DFT results

Compound; Symmetry; Case; Theory; Remark; Result; measured
Ag₂CdSiSe₃Te; Cm; Hg dopant on a Cd site, 1 in 4; DFT (LDA); doubtful: it includes the strain energy of another functional's geometry; substitution energy 0.57 eV; -
ScGa₂N₃; Cmc2₁; (110) surface plane, 9.7 Å film; r2SCAN+D3(BJ)-ATM+SOC; -; electron affinity 2.39 eV; -
InAlAsSb; P3m1; -; DFT-PBEsol; -; "Voigt–Reuss–Hill shear modulus 26.04 GPa; E_VRH 67.32 GPa; second-order elastic constant C11 92.13 GPa; second-order elastic constant C12 39.53 GPa; second-order elastic constant C13 28.40 GPa; second-order elastic constant C33 110.3 GPa"; -
CsYHgSe₃; Cmcm; (110) surface plane, 12.2 Å film; DFT-r2SCAN; -; calculated bandgap energy 2.34 eV; bulk CsYHgSe3 (Cmcm): band gap 2.54 eV (single crystal, (001) face, single-crystal optical absorption)
Li₂MgSnSe₂S₂; Pc; -; PBE0; -; calculated bandgap energy 3.91 eV; -
Mg4Ta3TiN8; R-3m; neutral Ti-on-Mg antisite (site 1 of 2), 32-atom cell; AM05; -; mean density of states in a window of roughly ±0.4 eV centred on EF 0.297 states/eV per atom; -
Y₅S₆; C2/m; (010) surface plane, 17.3 Å film; MACE-MPA-0 (machine-learned potential); -; specific surface energy 1.24 J/m2; -
LaCu₃S₃; R3̄; Ti dopant on a La site, 1 in 4; r2SCAN+D3(BJ); -; "net magnetic moment of the simulation cell (spin only) 1 Bohr magnetons; maximum atom-resolved spin moment 0.950 Bohr magnetons"; -
YbRhIn5; P4/mmm; neutral C interstitial, 28-atom cell, from the pure elements; DFT-r2SCAN; doubtful; ΔEf 2.07 eV; -
α-TeO2; P41212; Ir substituting for Te, 1 in 8; rev-vdW-DF2; -; calculated largest energy gap near the Fermi level 1.537 eV; undoped TeO2 (α, P41212): optical gap 3.75 eV
Rh2Ni3; -; (001) film, about 13 Å thick ({110} on the underlying cubic axes), with Cu for the outermost Ni; PBEsol+DMFT; -; "maximum dynamically screened moment of a d shell in the paramagnetic state 0.245 Bohr magnetons; maximum equal-time d-shell moment 1.254 Bohr magnetons; m*/m_band 1.516"; -
CsCl-type RhIn; -; Hf dopant on a Rh site, 1 in 16; DFT-r2SCAN; -; mean density of states in a window of roughly ±0.4 eV centred on EF 0.498 states/eV per atom; -